Simulation summary

* orthorhombic ZnCd2Se3 [Imm2]: hybrid DFT (HSE06) calculated band gap 1.69 eV; vs experiment: ZnCd2Se3 (alloy, P63mc): band gap = 1.99 eV (295 K, photoluminescence)
* trigonal Mo4Ti2Nb3 [P-3m1]: DFT (PBEsol) lowest optical phonon at the zone centre (negative if imaginary) 115.7 cm⁻¹, resistivity from phonons at 300 K (in the basal plane) 25.72 μΩ cm, resistivity from phonons at 300 K (along c) 27.42 μΩ cm, electron-phonon coupling constant λ 0.646, electrons' mean free path at 300 K 3.464 nm
* monoclinic Ba9TeSe2 [C2/m]: vdW-DF3-opt2 energy of formation -0.89 eV/atom
* Sn4SiGe3 [Cm], +1% uniaxial strain along [001]: GFN1-xTB (tight binding) energy relative to the unstrained cell -14.56 meV/atom, uniaxial stress, positive in tension 0.399 GPa
* wurtzite manganese(II) oxide [P63mc]: TPSS (remark: not the ground state) net moment 2.50 μB/atom
* orthorhombic Al2GaScN4 [Pmm2]: GAM static permittivity 10.9
* Ti3TaRu4 [P4/mmm]: r2SCAN+SOC density of states within about 0.2 eV of the Fermi level 0.383 states/eV per atom
* cubic TaTi3N [Pm-3m]: DFT (LDA) lowest optical phonon at the zone centre (negative if imaginary) 186.2 cm⁻¹
* trigonal CuCo2Ni3 [P-3m1], lattice parameters set to Ti3Co2Cu values: PET-OMat-S (machine-learned potential) lowest optical phonon at the zone centre (negative if imaginary) 48.68 cm⁻¹
* cubic InCuZr6 [Pm-3]: DFT (r2SCAN) density 7.098 g/cm³, mean distance to the nearest neighbour 2.804 Å, lattice constant a 5.537 Å, mean distance from the Cu site to its 12 nearest neighbours 3.082 Å
* hexagonal Ga2Sb [P63/mmc], under uniaxial strain of +2.4% in the [0001] direction, other dimensions fixed: MVS density of states within about 0.2 eV of the Fermi level 0.347 states/eV per atom
* hexagonal scandium monotelluride [P63/mmc], +1.6% biaxial (0001) strain at constant perpendicular cell length: hybrid DFT (HSE06) calculated band gap 0.00 eV